{"formula": "VSeTe", "case": "two-dimensional (2D) nanosheet, +2% uniaxial strain along the shortest lattice vector", "xc": "DFT (PBE)", "net magnetization [μ_B/atom]": 0.3}
{"formula": "Sn2WSiO8", "sg": "R3m", "case": "at 1 GPa", "xc": "r2SCAN meta-GGA", "V/N [Å3/atom]": 26}
{"formula": "InGa4AsSb4", "sg": "R3m", "xc": "DFT (PBE)", "DOS within ~0.2 eV of E_F [states/eV per atom]": 0.050}
{"formula": "rock-salt silver(I) bromide", "sg": "Fm-3m", "case": "+1% biaxial (111) strain at constant perpendicular cell length", "xc": "AM05", "calculated band gap E_g [eV]": 0.9, "experiment": "unstrained AgBr (Fm-3m): band gap 2.5 eV (powder, UV-vis diffuse reflectance)"}
{"formula": "ordered Sc0.5In0.5N", "sg": "P4/mmm", "xc": "WC", "formation energy from the elements [eV per atom]": -0.9}
{"formula": "alpha-germanium(II) sulfide", "xc": "optB88-vdW", "V/N [Å3/atom]": 22, "experiment": "volume 20.48 Å³/atom (diffraction)"}
{"formula": "Au2CuSn3", "sg": "P-3m1", "case": "+0.75% uniaxial strain parallel to [0001]", "xc": "DFT (PBEsol)", "DOS within ~0.4 eV of E_F [states/eV per atom]": 0.345, "E_strain [meV per atom]": 0.513, "uniaxial tensile stress (negative in compression) [GPa]": 1.022}
{"formula": "NaCO2", "sg": "P21/c", "case": "+1% uniaxial strain along [010], other dimensions held", "xc": "GLLB-SC", "remark": "doubtful: the differences between the cells may be largely numerical noise or rounding", "harmonic mean of the directional hole effective masses [m₀]": 3.107}
{"formula": "Pb3Zr2HfO9", "sg": "Amm2", "xc": "DFT (PBE)", "crystallographic density D_x [g/cc]": 8.396, "average nearest-neighbor distance [Å]": 2.115, "length of lattice vector a [Å]": 4.159, "unit-cell parameter b [Å]": 5.907, "cell length c [Å]": 18.14, "mean bond length between the Hf site and its 6 nearest neighbours [Å]": 2.104}
{"formula": "Co3InN", "sg": "Pm-3m", "case": "-2% uniaxial strain along [111]", "xc": "RPBE", "calculated band gap E_g [eV]": 0.0}
{"formula": "ordered AlP0.2As0.8", "sg": "R3m", "case": "(0001) biaxial strain, ε = +1%", "xc": "DFT (PBEsol)", "low-frequency dielectric constant": 11}
{"formula": "ordered Ta0.5Nb0.5C", "sg": "P4/mmm", "xc": "DFT-LDA", "formation energy from the elements [eV per atom]": -0.7}